Calculated properties

## tetragonal Ba₂NbO₄ in I4/mmm
r2SCAN results
volume per atom: 16.1 Å³/atom

## cubic Cu₃Ge (tricopper germanide) in Pm3̄m, (111)-oriented surface, slab: large
r2SCAN results
Ead of F using r²SCAN: -0.313 eV

## trigonal Zr₃Co₈In in P3m1
r2SCAN results
volume per atom: 13.9 Å³/atom

## monoclinic Sr₁₆Sc₃₁SbO₆₄ in Cm, gap: HSE06
the Bethe-Salpeter equation (on r2SCAN's bands) results
lowest singlet exciton binding energy from the Bethe–Salpeter equation: 0.395 eV
singlet–triplet exchange splitting of the lowest exciton: 51.3 meV

## calcite-type InBO3 in R-3c
HSE06 with spin-orbit coupling where it matters, over all directions results
me*: 0.46 mₑ

## monoclinic Na₅AgO₄ in C2/m
HSE06 results
calculated band-gap energy: 2.78 eV

## orthorhombic UCrC₂ in Pnma
r2SCAN results
maximum atomic magnetic moment μ_max: 1.49 μ_B
saturation magnetic polarisation Js: 0.00 T
magnitude of the spin polarization at the Fermi level: 0.00 %
energy change from FM to the most stable non-FM ordering: -55 meV per magnetic atom

## monoclinic GdMoO₄Cl in C2/m
r2SCAN results
crystal density: 4.70 g cm⁻³
decomposition energy (negative if stable): -27 meV/atom
atomisation energy per atom: 5.90 eV per atom

## NbRhSi in Pnma
r2SCAN+rVV10 results
volume per atom: 14.5 Å³/atom
observed: volume 14.48 Å³/atom (diffraction)

## cubic ScMg₂Ag in Fm3̄m
r2SCAN results
magnetic moment: 0.00 μB per atom

## Ba24Mn7TaO40 in I-4m2
r2SCAN+U results
remark: the magnetic order is undecided
magnetic moment: 0.06 μB per atom

## triclinic CuGe₁₂Si₁₆As₃ in P1
r2SCAN results
shear modulus μ: 59 GPa
Young modulus: 143 GPa